Calculated properties

* cubic cobalt aluminum oxide CoAl₂O₄ [#227]: PBEsol maximum local spin moment 2.437 μB; vs measured: ordered moment 1.9 μB (spinel, for Co, 3 K, neutron powder diffraction)
* Mg2SiO4 [Fd-3m], -1% biaxial strain in the (001) plane: PET-OMat-S (machine-learned potential) energy relative to the unstrained structure 2.087 meV atom⁻¹, average in-plane stress (σxx + σyy)/2 (tensile > 0) -3.531 GPa